DFT results

Q: What does HSE give for Cd3HgZn4Se8 [R3m]?
A: The computed lowest direct bandgap is 1.158 eV.

Q: What does MGGAC give for AgAuZnSiS4 [I-4] (biaxial ε_∥ = -1%, (001) plane)?
A: The computed lowest direct bandgap is 1.838 eV.

Q: What does SOGGA11-X give for Al4SnSiTe2 [I-4] (biaxial ε_∥ = +1%, (001) plane)?
A: The computed lowest direct bandgap is 3.131 eV.

In experiments on unstrained SiO2 (P42/mnm), the optical gap is 8.75 eV (single crystal, 290 K, optical absorption threshold).
Q: What does r²SCAN0 give for SiO2 [Cc] (biaxial ε_∥ = -0.75%, (001) plane)?
A: The computed lowest direct bandgap is 8.540 eV.